Simulation summary

crystal, symmetry, case, method, remark, result, lab value
pyrite-type PtSb2, -, -, rSCAN, -, density of states within about 0.4 eV of the Fermi energy 0.137 states/eV per atom, -
BN, No. 194, -, rVV10, doubtful, harmonic average of the effective mass of holes over crystal directions 0.968 m₀, -
ordered Ge0.4Si0.6, No. 44, +1% uniaxial deformation along [001], r²SCAN, doubtful, electron band mass 0.27 m₀, -
HgCdSeTe, R3m, -, GGA-PBEsol, -, density of states within about 0.2 eV of the Fermi energy 0.492 states/eV per atom; average Fermi velocity 5.374 10⁵ m/s, -
Zn2HfSnO6, No. 14, biaxially strained by +1.5% in the (010) plane, GGA-PBEsol, -, longest Sn bond length in the first coordination shell 2.150 angstrom; lattice strain perpendicular to the (010) planes -1.200 %, -
ordered MgS0.5Se0.5, No. 115, -, PET-OMAD-S (machine-learned potential), -, bulk elastic modulus 50 GPa, -
In3Au5O4, No. 8, -, rev-vdW-DF2, -, E_f -0.2 eV/atom, -
ordered In0.75Ga0.25As, No. 215, -, r²SCAN, -, calculated electronic band gap 0.2 eV, "In0.75Ga0.25As (alloy, F-43m): band gap 0.57 eV (13 K, photoluminescence)"